{"formula": "Cd3MgO4", "sg": "Pm, No. 6", "xc": "HSE06@PBE", "calculated energy band gap [eV]": 1.6}
{"formula": "TaNbW2C2N2", "sg": "Pmm2", "case": "+4.5% biaxial strain in the (001) plane", "xc": "r2SCAN meta-GGA", "calculated energy band gap [eV]": 0.0}
{"formula": "cubic barium tin oxide", "sg": "Pm-3m, No. 221", "case": "biaxially strained by +2% in the (111) plane, cell otherwise fixed", "xc": "DFT (PBEsol)", "remark": "doubtful", "calculated energy band gap [eV]": 0.3, "expt.": "BaSnO3 (cubic perovskite, Pm-3m): band gap = 2.99 eV (single crystal, 298 K, indirect, melt-grown, undoped, optical absorption)"}
{"formula": "Ti3ZrO8", "sg": "P-4m2, No. 115", "xc": "PBE+rVV10L", "calculated energy band gap [eV]": 2.1}
{"formula": "Ni7Hf4Ge6", "sg": "Im-3m, No. 229", "case": "(001)-plane biaxial strain: +3%", "xc": "r2SCAN meta-GGA", "calculated energy band gap [eV]": 0.0}
{"formula": "Ga3AsSb2", "sg": "I-4m2, No. 119", "case": "(001)-plane biaxial strain: +3%", "xc": "LAK", "calculated energy band gap [eV]": 0.0}
{"formula": "BeAl2O4 (beryllium aluminum oxide)", "sg": "Pnma, No. 62", "case": "sheared by +3.38% between the [001] and [100] axes", "xc": "HSE06@PBE", "calculated energy band gap [eV]": 7.9, "expt.": "unstrained BeAl2O4 (Pnma): band gap = 9.0 eV (single crystal, 300 K, estimate from VUV reflection and luminescence excitation spectra)"}
{"formula": "GaYN2", "sg": "P3m1, No. 156", "xc": "vdW-DF-cx", "calculated energy band gap [eV]": 0.9}
{"formula": "GaSe (gallium(II) selenide)", "case": "nanosheet, at the lattice parameters of GaS", "xc": "HSEsol", "calculated energy band gap [eV]": 2.9}
{"formula": "SnSSe", "case": "nanosheet, both in-plane lattice constants changed by -0.8%", "xc": "r²SCAN+rVV10", "calculated energy band gap [eV]": 1.2}
{"formula": "Ti4C3N", "sg": "Pm-3m, No. 221", "xc": "RPBE", "calculated energy band gap [eV]": 0.0}
{"formula": "Cd2PI", "sg": "R3m", "case": "+1.5% biaxial strain in the (0001) plane", "xc": "PBE0@PBE", "calculated energy band gap [eV]": 1.5}
{"formula": "Sn2PbBaO6", "sg": "P4/mmm, No. 123", "case": "-0.8% uniaxial deformation along [110]", "xc": "HSE06@PBE", "calculated energy band gap [eV]": 2.9}
{"formula": "KNbO3 (potassium niobium oxide)", "sg": "R-3, No. 148", "xc": "HSE06@PBE", "calculated energy band gap [eV]": 6.0}
{"formula": "cubic boron monophosphide", "xc": "PBE0", "calculated energy band gap [eV]": 2.8, "expt.": "band gap = 2.1 eV (zincblende, 300 K)"}
{"formula": "BN (boron nitride)", "sg": "P-6m2, No. 187", "case": "sheared by +1.5% between the [1-100] and [0001] axes", "xc": "rev-vdW-DF2", "calculated energy band gap [eV]": 4.3, "expt.": "unstrained BN (P-6m2): optical gap = 6.04 eV (deep-UV cryogenic micro-photoluminescence of the exciton)"}
{"formula": "AlIn2P3", "sg": "P3m1, No. 156", "xc": "DFT (PBE)", "calculated energy band gap [eV]": 1.1}
{"formula": "Sn3C4Si3", "sg": "P1, No. 1", "xc": "DFT (PBEsol)", "calculated energy band gap [eV]": 0.0}
{"formula": "PbSe (lead(II) selenide)", "sg": "Cmcm, No. 63", "case": "under 4 GPa pressure", "xc": "rev-vdW-DF2", "calculated energy band gap [eV]": 0.6, "expt.": "PbSe (Fm-3m) at ambient pressure: band gap = 0.26 eV (295 K, optical absorption edge)"}
{"formula": "TaWTi2N4", "sg": "P3m1", "case": "+2.4% uniaxial strain along [0001]", "xc": "DFT (PBEsol)", "calculated energy band gap [eV]": 0.0}
{"formula": "SiGe", "sg": "P63/mmc", "case": "-2.4% uniaxial strain along [11-20]", "xc": "DFT (PBEsol)", "remark": "doubtful: the gap is so narrow that the bands may be crossed or inverted", "calculated energy band gap [eV]": 0.0, "expt.": "Si0.5Ge0.5 (alloy, amorphous): optical gap = 1.43 eV (film, hydrogenated a-Si,Ge:H, about 50 at.% Ge, magnetron sputtered, Tauc plot)"}
{"formula": "Ga2Se2Te", "case": "nanosheet", "xc": "HSE06 hybrid DFT", "calculated energy band gap [eV]": 0.0}
{"formula": "Ga6GdNa", "sg": "P4/mmm, No. 123", "xc": "r²SCAN+D3(BJ)", "calculated energy band gap [eV]": 0.0}
{"formula": "ZnMg2O3", "sg": "C2/m, No. 12", "xc": "WC", "calculated energy band gap [eV]": 2.8}